Task: estimate the DFT (r2SCAN) result for NiAs-type CuSn (remark: without LO-TO splitting).
Answer: highest optical phonon frequency at Γ 228 cm^-1

Q: What does DFT (r2SCAN) give for Al2(PO4)(OH)3 (space group #12) (remark: without LO-TO splitting)?
A: The highest optical phonon frequency at Γ is 3702 cm^-1.

Q: What does r2SCAN+U give for LaMn2O5 (space group Pbam) (remark: without LO-TO splitting)?
A: The highest optical phonon frequency at Γ is 670 cm^-1.

Q: What does DFT (r2SCAN) give for Ti5AlSb2 (space group I4/mcm) (remark: without LO-TO splitting)?
A: The highest optical phonon frequency at Γ is 442 cm^-1.

Task: estimate the r2SCAN+U result for NiCO3 (space group R-3c) (remark: without LO-TO splitting).
Answer: highest optical phonon frequency at Γ 1442 cm^-1

Q: What does DFT (r2SCAN) give for BiZnInS4 (space group #74) (remark: without LO-TO splitting)?
A: The highest optical phonon frequency at Γ is 338 cm^-1.

Task: estimate the DFT (r2SCAN) result for B4C (space group #8) (remark: without LO-TO splitting).
Answer: highest optical phonon frequency at Γ 1620 cm^-1
Measurements on B4C (alloy, R-3m) find a highest zone-centre phonon of 1590 cm⁻¹ (infrared spectroscopy).

Q: What does DFT (r2SCAN) give for LuCuO2 (space group P63/mmc) (remark: without LO-TO splitting)?
A: The highest optical phonon frequency at Γ is 743 cm^-1.